Simulation summary

PBE predicts that tetragonal Ni2CoSi6 (I4/mmm) (under 6 GPa) has a mean density of states in a window of roughly ±0.2 eV centred on EF of 0.135 states/eV per atom.
PBEsol gives L12 Pd3Ti a formation energy from the elements of -0.67 eV/atom. Experiment gives Pd3Ti (P63/mmc) a formation enthalpy of -260 kJ/mol.
PBEsol gives monoclinic AlGaO3 (-0.8% uniaxial deformation along [100]) a theoretical lowest direct band-gap energy E_dir of 3.569 eV. Measurements on AlGaO3 (alloy, R-3c) find a band gap of 6.45 eV (film, XPS energy-loss onset).
r²SCAN predicts that monoclinic TiSiO4 (C2) (+1.5% uniaxial deformation along [001]) has a strain energy per atom of 0.515 meV/atom and a uniaxial stress (+ tensile, − compressive) of 0.609 GPa.
PET-MAD-S 1.6 (machine-learned potential) predicts that trigonal InBN2 (P3m1) has an average volume per atom of 10.6 Å³/atom.
WC gives PtNi3Ge4 (Pmc21) (+3% uniaxial strain along [100]) a mean density of states in a window of roughly ±0.4 eV centred on EF of 0.319 states/eV per atom and a uniaxial stress (+ tensile, − compressive) of 2.483 GPa.
r²SCAN predicts that monoclinic CuVBr2F (P2/m) (under 2.5 GPa) has a net spin moment of 0.60 Bohr magnetons per atom.
LAK gives Pb2SnTiO6 (P4/mmm) a theoretical energy gap of 2.40 eV.
PBE+D3(BJ) gives trigonal Te (P3121) (under 8 GPa) an a-axis length of 3.909 Å, a cell length c of 6.142 Å, a ρ of 7.822 g/cm^3, an average nearest-neighbor distance ⟨dNN⟩ of 2.977 Å, a shortest Te nearest-neighbour distance of 2.977 Å and a first-shell Te bond distance (max.) of 2.977 Å. Experimentally, Te (A8 (Se type), hexagonal, P3121) at ambient pressure has a = 4.457, c = 5.927 Å (298 K). Experimentally, Te (hexagonal (trigonal symmetry), P3121) at ambient pressure has a density of 6.24 g/cm³ (298 K).
PBE+D3(BJ) gives monoclinic Ga4In4P5As3 (Cm) (+1.6% strain along the [010] axis, no transverse cell relaxation) a CBM effective mass of 0.04 m_e.
PBE gives monoclinic GaAl7CaBa (P2) ((010)-plane biaxial strain: -2%) (remark: doubtful) a mean density of states in a window of roughly ±0.2 eV centred on EF of 0.233 states/eV per atom.
PBEsol gives a sheet of Cr3Se4 (-1% uniaxial strain along a shortest lattice vector) a theoretical energy gap of 0.00 eV.
PBEsol gives tetragonal TiCa2GeO6 (P4/mmm) (remark: doubtful) a hole eff. mass (directional harmonic avg.) of 1.045 m_e.
r²SCAN predicts that a sheet of TiReS3Se (remark: doubtful) has a work function φ of 5.72 eV.
CHGNet 0.3.0+D3(BJ) (machine-learned potential) predicts that hexagonal ordered W0.75Mo0.25S2 (P-6m2) (+1% strain along the [1-100] axis, no transverse cell relaxation) (remark: without LO-TO splitting) has a highest phonon wavenumber at q = 0 (without LO–TO splitting) of 425 cm-1.
RPBE predicts that GaSbAs2 (P-4m2) has a theoretical energy gap of 0.00 eV.